Calculated properties

Crystal, Space group, Case, measured, Functional, Remark, Result
Pd2AsP3, P1, -, -, PBEsol, -, PdAs2–PdP2 mixing energy (C2/c endmembers as reference) 19.12 meV atom⁻¹
Cd3S2Se, Imm2, "(100) surface, 8.4 Å film", -, r2SCAN, -, ionization potential (IP) 6.17 eV
Sc3GaAlN5, Cm, -, -, PBEsol, -, ρ_calc 4.846 g cm⁻³; average nearest-neighbor distance ⟨dNN⟩ 2.125 angstrom; unit cell dimension a 10.12 angstrom; length of lattice vector b 3.076 angstrom; length of lattice vector c 7.551 angstrom; conventional unit-cell parameter β 118.4 degrees
TiTaRu2, P4/mmm, "(110) surface, 4.4 Å film", -, LDA (VWN), doubtful: it includes the strain energy of another functional's geometry, surface energy 2.56 J m-2
cubic K2SiF6 (110), Fm-3m, 8.6 Å thick film, -, r2SCAN, -, ionization potential (IP) 8.74 eV
vacancy-ordered double perovskite K2PtBr6, Fm-3m, "(111) surface, 18.3 Å film", -, PW91, doubtful: it includes the strain energy of another functional's geometry, surface energy 0.06 J m-2
VCoSi, Pnma, -, "volume 12.23 Å³/atom (293 K, diffraction)", PBE, -, V/N 12.1 Å³/atom
NiZnAl4, I422, "Mn(Ni) center, 1/4 substitution", -, PBEsol, -, unit cell dimension a 6.071 angstrom; length of lattice vector c 4.765 angstrom; average distance from the impurity site to the 10 nearest atoms 2.534 angstrom; per-atom volume change ΔV/V0 0.308 %
FeCo3PtNi3, P4mm, -, -, MACE-MPA-0 (machine-learned potential), -, V/N 11.8 Å³/atom
AgCu, P4/nmm, "(110) surface, 5.9 Å film", -, PBEsol, "doubtful: the k-mesh, or the interpolation on it, may be too coarse", DOS within ~0.2 eV of EF 0.407 states/eV per atom
InAlNSb, P3m1, -, -, PBEsol, -, unit cell dimension a 3.869 angstrom; length of lattice vector c 6.552 angstrom; ρ_calc 5.426 g cm⁻³; average nearest-neighbor distance ⟨dNN⟩ 2.154 angstrom; shortest interatomic distance d_min 1.865 angstrom
Mo2SSe3, Pmn21, -, -, HSEsol, -, computed lowest direct bandgap 1.717 eV